DFT results

MoReTe4 (space group P-6m2) | LDA | maximum local spin moment 0.001 Bohr magnetons
ordered Hf0.5Zr0.5O2 (space group C2/m) | PBE | E_form -3.39 eV per atom
LiAg2 (space group P2/m) | LDA | min. optical phonon freq. at Γ (imag. as negative) 53.09 cm^-1
cesium silver bismuth bromide (space group Fm-3m) | GLLB-SC | calculated bandgap energy 2.31 eV; vs measured: band gap = 2.19 eV (double perovskite, earlier high-pressure experiment)
KScTi2O6 (space group Amm2) | MACE-MPA-0 (machine-learned potential) (remark: without LO-TO splitting) | highest Γ-point phonon frequency 790 cm^-1
MoFe2Al (space group Fm-3m) | LDA (remark: without LO-TO splitting) | highest Γ-point phonon frequency 361 cm^-1
Ti3PtSi4 (space group Pm), (010) in-plane biaxial strain of +1.5% | PET-OMAD-S (machine-learned potential) | mean atomic volume 14.7 Å³/atom
ScTeCl, two-dimensional structure, in-plane uniaxial ε = +2.4%, ⊥ shortest lattice translation | LDA | min. optical phonon freq. at Γ (imag. as negative) 28.29 cm^-1
zinc-blende lead selenide | PBEsol | volumetric mass density 6.082 g/cm3 | average distance from each atom to its closest neighbor 2.938 Å | unit-cell edge length a 6.786 Å | average Pb-site bond length (4 nearest neighbors) 2.938 Å; vs measured: PbSe (cubic, Fm-3m): density = 8.15 g/cm³
niobium indium carbide MAX phase | PBEsol | calculated bandgap energy 0.00 eV; vs measured: band gap = 0 eV (a metal, no gap)
VW2N3 (space group R32), ordered R32 structure with 42% unlike-atom pairs | r²SCAN (remark: doubtful: it includes the strain energy of another functional's geometry) | configurational energy relative to the ordered R32 structure containing 67% unlike pairs 15.06 meV atom⁻¹
GeSi2 (space group I-4m2), -1% uniaxial strain along [001] | GFN1-xTB (tight binding) | calculated bandgap energy 0.35 eV
fluorite-type germanium dioxide | MS2 (remark: doubtful: it includes the strain energy of another functional's geometry) | E_form -1.01 eV per atom; vs measured: GeO2 (phase not stated): formation enthalpy = -580 kJ/mol (298 K)
LiAgCuSe2 (space group C2/m) | SevenNet-0 (machine-learned potential) | min. optical phonon freq. at Γ (imag. as negative) -36.47 cm^-1
ordered Cd0.5Zn0.5S0.5Se0.5 (space group Pmc2_1), ε_[010] = +2.4%, uniaxial | PBE0@PBE | calculated minimum direct band gap 2.669 eV; vs measured: Cd0.5Zn0.5S0.5Se0.5 (wurtzite, P63mc): band gap = 2.43 eV (film, 300 K, optical transmission)
Ti2Si2N4SO (space group Cm), -0.5% biaxial strain in the (001) plane | MACE-MPA-0+D3(BJ) (machine-learned potential) | E_strain 0.586 meV atom⁻¹ | mean biaxial stress (tension positive) -1.465 GPa
IrCu (space group P-6m2), (0001) in-plane biaxial strain of +1.5% | PBE (remark: doubtful) | mean biaxial stress (tension positive) 6.861 GPa
Pb2TiHfO6 (space group Amm2) | PW91 | calculated bandgap energy 2.28 eV
ordered Sn0.1Si0.4Ge0.5 (space group I-4m2), ε_[001] = +1%, uniaxial | GFN1-xTB (tight binding) | calculated minimum direct band gap 0.305 eV
Zr2CSn MAX phase (space group P6_3/mmc), ε_[11-20] = -0.8%, uniaxial | PBE | mean atomic volume 18.1 Å³/atom
A-type lutetium oxide, ε_biax = +1.5% in the (0001) plane, all other strains zero | LAK | calculated minimum direct band gap 4.285 eV; vs measured: unstrained Lu2O3 (cubic, Ia-3): band gap = 5.8 eV
VPBr, two-dimensional structure, strained +1% along both in-plane axes | PBEsol | average distance from each atom to its closest neighbor 2.419 Å | vertical height h between the lowest and highest atoms 3.093 Å | shortest P–X distance (X in the first shell) 2.339 Å | longest center-to-vertex distance in the P coordination polyhedron 2.339 Å
CoPtCu (space group P3m1) | PET-OMat-S (machine-learned potential) | G_Hill 80.25 GPa | Hill Young's modulus E_H 210.5 GPa | C11 337.2 GPa | C12 131.8 GPa | C13 109.7 GPa | C33 301.9 GPa
cubic mercury telluride, fixed CdTe cell | PBE (remark: doubtful) | G_Hill 11.92 GPa | Hill Young's modulus E_H 32.27 GPa | C11 45.67 GPa | C12 32.48 GPa | C44 17.70 GPa | Poisson's ratio ν_H in the Hill approximation 0.354; vs measured: unstrained HgTe (F-43m): shear modulus = 14.7 GPa, Young's modulus = 39.4 GPa (290 K, Hill average from single-crystal stiffnesses), C11 = 54.1 GPa (300 K), C44 = 20.4 GPa (single crystal, 290 K), Poisson's ratio = 0.344 (isotropic average of measured elastic constants); unstrained HgTe (cubic, F-43m): C12 = 36.6 GPa
vacancy-ordered double perovskite cesium hexachloroplumbate(IV), external pressure of 1.5 GPa | PBE | unit-cell edge length a 10.38 Å | volumetric mass density 4.071 g/cm3 | average distance from each atom to its closest neighbor 2.807 Å | shortest Cl–X distance (X in the first shell) 2.560 Å | longest center-to-vertex distance in the Cl coordination polyhedron 2.560 Å | change in cell volume -11.57 %; vs measured: Cs2PbCl6 (K2PtCl6 type, Fm-3m) at ambient pressure: a = 10.42 Å
TiWN2 (space group P-6m2), ordered P-6m2 structure with 8% unlike-atom pairs | PET-MAD-S 1.6 (machine-learned potential) | E_form -1.04 eV per atom
LiAgMn2O4 (space group P2/m), on the lattice of LiAgNi2O4 | PBE | average distance from each atom to its closest neighbor 2.000 Å | average Mn-site bond length (6 nearest neighbors) 2.028 Å
AlVAs2I2 (space group Cm), ε_[010] = -1.5%, uniaxial | LDA | total magnetic moment per atom 0.00 μB per atom
TaWTe4 (space group P-6m2), ε_biax = -3% in the (0001) plane, all other strains zero | rev-vdW-DF2 | average distance from each atom to its closest neighbor 2.751 Å | shortest W–X distance (X in the first shell) 2.729 Å | longest center-to-vertex distance in the W coordination polyhedron 2.729 Å
Pd8In3Sn (space group P-6m2), at 12 GPa | r²SCAN | electronic DOS in a window of about ±0.4 eV centered on the Fermi energy 0.340 states/eV per atom
titanium dioxide (space group P3_121), ε_[11-20] = +1%, uniaxial | mBJ | calculated bandgap energy 4.33 eV; vs measured: unstrained TiO2 (phase not stated): band gap = 3.2 eV (pure)
γ-silver sulfide iodide | GW (G0W0 from LDA) | calculated minimum direct band gap 1.315 eV; vs measured: Ag3SI (α, Im-3m): optical gap = 1.47 eV (298 K, quenched, photoacoustic spectroscopy)